Simulation summary

Task: estimate the r²SCAN+U result for orthorhombic CaCo4O5 (space group Pna21).
Answer: largest atomic moment 2.47 μB, magnetisation 0.00 T and lead of parallel spins over the best other order -43 meV per magnetic atom

Task: estimate the r²SCAN+rVV10 result for tetragonal V2OBr2 (space group I4/mmm).
Answer: density 4.70 g/cm³, energy above competing phases 190 meV/atom and cohesive energy 4.63 eV/atom

Q: What does HSE06+D3 give for orthorhombic boron oxyfluoride (space group Pmn21)?
A: The volume is 9 Å³ per atom.

Q: What does DFT-PBE give for hexagonal UHS (space group P63/mmc)?
A: The largest atomic moment is 1.51 μB, the magnetisation is 0.00 T, the size of the spin polarisation at Fermi level is 0.0 % and the lead of parallel spins over the best other order is -65 meV per magnetic atom.

Q: What does r²SCAN+rVV10 give for monoclinic La4PI5 (space group C2/c)?
A: The density is 5.42 g/cm³, the energy above competing phases is 40 meV/atom, the cohesive energy is 4.44 eV/atom and the states at Fermi level is 0.54 per eV per atom.

Task: estimate the r²SCAN+rVV10 result for Rb2SmScTe4 (space group R-3m).
Answer: energy above competing phases 24 meV/atom

Task: estimate the DFT-r2SCAN result for rhombohedral Fe12As5 (space group R32).
Answer: net moment 1.7 μB per atom

Q: What does DFT-PBE give for triclinic Ba2Lu2O4Te (space group P-1)?
A: The net moment is 0.0 μB per atom.

In experiments on LaCo5 (P6/mmm), the volume is 14.96 Å³/atom (diffraction).
Q: What does DFT-PBE give for CaCu5-type LaCo5 (space group P6/mmm)?
A: The volume is 15 Å³ per atom.

Task: estimate the DFT-PBE result for orthorhombic Li2BC5 (space group Cmcm).
Answer: density 2.25 g/cm³, energy above competing phases 31 meV/atom, cohesive energy 6.21 eV/atom and states at Fermi level 0.13 per eV per atom

Q: What does r²SCAN+U give for Pb3W2Tc2O13 (space group Fmm2)?
A: The energy of formation is -1.8 eV per atom.

Task: estimate the r²SCAN+U result for K3NiF6 (space group P21/c).
Answer: energy of formation -2.6 eV per atom

Q: What does vdW-DF-cx give for monoclinic Sm(OH)Se·H2O (space group Cm)?
A: The energy of formation is -1.5 eV per atom.

Task: estimate the DFT-r2SCAN result for tetragonal CrFeB2 (space group I41md).
Answer: energy of formation -0.3 eV per atom

Q: What does DFT-PBE give for orthorhombic Ta3Ni3OsB (space group Cmcm)?
A: The volume is 13 Å³ per atom.

Task: estimate the r²SCAN+rVV10 result for hexagonal LiAs2O3Cl (space group P6mm).
Answer: energy of formation -1.5 eV per atom